formula	space group	measured	functional	result
intermetallic Zr3Co7Ni2	R-3m, no. 166	-	DFT (r2SCAN)	site moments (Ni) 0.18 μB
cesium manganese americium selenide CsMnAmSe3	Cmcm, no. 63	-	r²SCAN+rVV10	quadrupole coupling size (Mn) 26.5 MHz; highest NQR line (Mn) 7.40 MHz
intermetallic Y2Fe2In	Cmmm, no. 65	-	DFT (r2SCAN)	nearest neighbours (Fe–Fe) 2.40 Å; nearest neighbours (Y–Fe) 2.93 Å; nearest neighbours (Fe–In) 2.94 Å
intermetallic LaZnIn2	Cmcm, no. 63	-	DFT (r2SCAN)	field gradient Vzz (Zn) 1.50 ×10²¹ V/m²; field gradient's asymmetry (Zn) 0.70; quadrupole coupling size (Zn) 4.42 MHz; highest NQR line (Zn) 1.23 MHz
CrFLaO4	C2/m, no. 12	-	DFT (r2SCAN)	energy above hull 11 meV/atom; cohesive energy 5.68 eV/atom; density 3.78 g/cm³
vanadium ditelluride	C2/m, no. 12	-	r²SCAN+rVV10	mean Bader basin volume (V) 11.5 Å³; mean Bader basin volume (Te) 33.1 Å³
C4H6ClN3O5	Pca2_1, no. 29	volume 9.95 Å³/atom (100 K, diffraction)	r²SCAN+rVV10	volume 10 Å³/atom
intermetallic Zr3RuCu2	P-3m1, no. 164	-	DFT (r2SCAN)	absorption of a small sphere in water (400 to 700 nm) 17 μm²/μm³; absorption of a small sphere in water (700 to 1350 nm) 4.7 μm²/μm³